{"compound": "monoclinic C4OS5", "space_group": "Pc, #7", "method": "r2SCAN+D4", "volume [Å³ per atom]": 18.2, "lab value": "volume = 18.66 Å³/atom (294 K, diffraction)"}
{"compound": "cubic Ni2In", "space_group": "Fd-3m, #227", "method": "PET-OMat-S (machine-learned potential)", "shear modulus (Hill average) [GPa]": 37.11, "Young's modulus (Hill average) [GPa]": 101.9, "energy relative to the P63/mmc structure [meV/atom]": -21.07, "Poisson's ratio (Hill average)": 0.372, "longitudinal speed of sound in a polycrystal [km/s]": 4.461, "transverse speed of sound in a polycrystal [km/s]": 2.010}
{"compound": "monoclinic FeCo2Ge4", "space_group": "C2/m, #12", "method": "GGA-PBEsol", "volume [Å³ per atom]": 14.2}
{"compound": "rhombohedral Zn3Al4Ga", "space_group": "R-3m, #166", "method": "HSE", "theoretical band gap [eV]": 0.00}
{"compound": "trigonal Hf3CrAl2C2", "space_group": "P3m1, #156", "method": "WC", "remark": "doubtful: the average over energy may be far from the value at the Fermi level itself, and can even change the other way", "density of states within about 0.2 eV of the Fermi level [states/eV per atom]": 0.455}
{"compound": "cubic RhCo", "space_group": "Pm-3m, #221", "method": "GGA-PBEsol", "volume [Å³ per atom]": 12.5}
{"compound": "tetragonal Mo2Al3", "space_group": "I4/mmm, #139", "system": "pressurized to 6 GPa", "method": "TM", "density of states within about 0.2 eV of the Fermi level [states/eV per atom]": 0.537}
{"compound": "cubic Ti3Te", "space_group": "Pm-3n, #223", "system": "+1% [001] uniaxial strain", "method": "HSE", "volume [Å³ per atom]": 17.2}
{"compound": "rhombohedral KNdO2", "space_group": "R-3m, #166", "method": "PBEsol+SOC", "net moment [μB per atom]": 0.74}
{"compound": "tetragonal Fe4CoAl5", "space_group": "P4/mmm, #123", "method": "GGA-PBEsol", "energy of formation [eV per atom]": -0.42}
{"compound": "Li2SnTe3", "space_group": "Imm2", "method": "DFT-LDA", "volume [Å³ per atom]": 30.2}
{"compound": "trigonal TaSn2PtS8", "space_group": "P3m1, #156", "method": "BEEF-vdW", "density of states within about 0.4 eV of the Fermi level [states/eV per atom]": 0.181}